DFT results

Task: estimate the HSE06 result for Ga$_4$PAs$_2$Sb (I$\bar{4}$) (-3% [110] uniaxial strain).
Answer: computed smallest direct gap 1.040 eV, strain energy 8.232 meV per atom and σ (uniaxial, tension positive) -3.772 GPa

Q: What does PBEsol give for CsSnGaF$_6$ (P1) (-1.2% [001] uniaxial strain)?
A: The lattice parameter a is 5.664 Å, the b lattice parameter is 5.701 Å, the lattice parameter c is 5.742 Å, the density ρ is 4.417 g/cc, the longest F–X distance (X = first-shell neighbor) is 2.208 Å and the average transverse strain is 0.225 %.

Q: What does PBEsol+D3(BJ) give for RbKMg$_2$Sb$_2$ (P4mm)?
A: The directional harmonic mean hole mass ⟨1/m$_h$*⟩⁻¹ is 0.473 m_e.

Task: estimate the PBEsol+DMFT result for Mn$_3$Pt (P4mm) (remark: not the ground state).
Answer: largest lasting magnetic moment of any d shell in the paramagnetic regime 1.920 Bohr magnetons, largest unscreened (instantaneous) d-shell local moment 2.726 Bohr magnetons and mass enhancement factor 4.231

Task: estimate the LDA result for Sr$_3$Hf$_2$PbO$_9$ (P$\bar{3}$m1).
Answer: average volume per atom 13.8 Å³ per atom

Experiment gives unstrained V2O5 (Pmmn) a smallest direct gap of 2.3 eV (powder, diffuse reflectance).
Q: What does HSE06 give for alpha-vanadium(V) oxide (+3% biaxial strain in (100), no Poisson relaxation)?
A: The computed smallest direct gap is 3.787 eV.

Q: What does HSE06 give for Ir2ZnAl (P4/mmm)?
A: The ΔE$_f$ is -0.78 eV atom⁻¹.

Q: What does PBEsol give for MgZn2C3N6 (C2/m) (remark: doubtful: it relaxed to a cell whose proportions differ from the given one's by over 8%)?
A: The polycrystalline longitudinal sound velocity is 6.577 km/s, the transverse elastic wave velocity in the polycrystal is 2.861 km/s and the Debye temperature from elastic constants is 437.8 K.

Q: What does SCAN+rVV10 give for LaInGaSn (Pmmm)?
A: The computed energy band gap is 0.00 eV.

Q: What does HSE06 give for Y$_2$Ni$_2$Ga (Immm) (+1.5% biaxial strain in (001), no Poisson relaxation)?
A: The computed energy band gap is 0.00 eV.

Q: What does r2SCAN+D4 give for SrCu$_2$O$_2$ (I4$_1$/amd) (+0.8% [110] uniaxial strain)?
A: The average volume per atom is 14.5 Å³ per atom.

Task: estimate the LDA result for Pb$_4$Ta$_2$O$_9$ (P6$_3$/m).
Answer: computed energy band gap 2.67 eV

Task: estimate the GFN1-xTB (tight binding) result for WSi$_5$C$_6$ (P3m1).
Answer: C$_{33}$ 416.2 GPa, C$_{44}$ 92.85 GPa, Poisson's ratio from the Hill-averaged bulk and shear moduli 0.264, polycrystalline longitudinal sound velocity 8.527 km/s, transverse elastic wave velocity in the polycrystal 4.832 km/s and Debye temperature from elastic constants 705.1 K

Q: What does PBEsol give for rhombohedral Ca2AuN (R-3m)?
A: The C$_{33}$ is 110.2 GPa, the C$_{44}$ is 32.25 GPa, the Poisson's ratio from the Hill-averaged bulk and shear moduli is 0.278, the polycrystalline longitudinal sound velocity is 4.109 km/s, the transverse elastic wave velocity in the polycrystal is 2.277 km/s and the Debye temperature from elastic constants is 280.3 K.

Q: What does HSE06 give for Al2In2SnO8 (C2/m)?
A: The computed energy band gap is 4.14 eV.

Q: What does r2SCAN+SOC give for BeHgS$_2$ (Pmc2$_1$)?
A: The conduction-band effective mass is 0.21 m_e.

Q: What does r2SCAN give for Sn$_2$Ge$_4$SiC (Fmm2) (under uniaxial strain of +2.4% in the [001] direction, other dimensions fixed) (remark: without LO-TO splitting)?
A: The highest Γ-point phonon frequency is 534 cm^-1.

Q: What does LDA give for ordered Hf$_{0.5}$Zr$_{0.5}$O$_2$ (I$\bar{4}$m2) (remark: doubtful: it includes the strain energy of another functional's geometry)?
A: The ΔE$_f$ is -3.81 eV atom⁻¹.

Q: What does PBEsol give for Cd$_2$Hg$_4$Se$_5$S (Cm)?
A: The bulk modulus K is 53 GPa.

Q: What does r2SCAN give for RuRhP (F$\bar{4}$3m)?
A: The average volume per atom is 14.0 Å³ per atom.

Task: estimate the rVV10 result for ZrPbS$_3$Se (Cmc2$_1$).
Answer: conduction-band effective mass 0.63 m_e

Q: What does revTPSS give for RuSn2 (I4/mcm) (+1.6% biaxial strain in the (100) plane)?
A: The average DOS within approximately ±0.2 eV of the Fermi level is 0.622 states/eV per atom.

Q: What does WC give for Co$_2$PtNiAl$_2$ (P4mm)?
A: The magnetization M is 0.24 μ_B/atom.

Q: What does r2SCAN give for RbKO (R$\bar{3}$m) (remark: without LO-TO splitting)?
A: The highest Γ-point phonon frequency is 288 cm^-1.

Q: What does PET-OMat-S (machine-learned potential) give for Cu$_2$ZrP$_2$ (P$\bar{3}$m1)?
A: The ΔE$_f$ is -0.67 eV atom⁻¹.

Q: What does PBEsol give for Y$_2$Sc$_2$AlN$_5$ (R$\bar{3}$m)?
A: The G$_{VRH}$ is 125.8 GPa, the Young's modulus E in the Hill approximation is 311.1 GPa, the C$_{11}$ is 364.6 GPa, the C$_{12}$ is 122.4 GPa, the C$_{13}$ is 96.75 GPa and the C$_{33}$ is 406.9 GPa.

Q: What does rev-vdW-DF2 give for ZrWS$_2$Te$_2$ (P3m1) (6 GPa)?
A: The lowest Γ-point phonon frequency excluding acoustic modes (imaginary reported as negative) is 30.55 cm^-1.

Task: estimate the PBEsol result for AuPd$_3$ (I4/mmm).
Answer: basal-plane resistivity due to electron-phonon scattering at 300 K 9.128 uOhm cm, e-ph resistivity at 300 K (I ∥ c) 12.83 uOhm cm, λ 0.237 and electron mean free path λ (300 K) 12.33 nm

Q: What does r2SCAN give for Fe3Ge (Fm-3m)?
A: The average v$_F$ is 3.585 10⁵ m/s and the degree of spin polarisation around E$_F$ is -52.28 %.

Q: What does PBEsol give for CaLa$_2$SiN (P4/mmm)?
A: The bulk modulus K is 76 GPa.

Q: What does PET-MAD-S 1.6 (machine-learned potential) give for TiPtSi (F$\bar{4}$3m)?
A: The average volume per atom is 16.8 Å³ per atom.

Task: estimate the PBEsol result for InAlO3 (R3m) (remark: doubtful).
Answer: directional harmonic mean hole mass ⟨1/m$_h$*⟩⁻¹ 1.458 m_e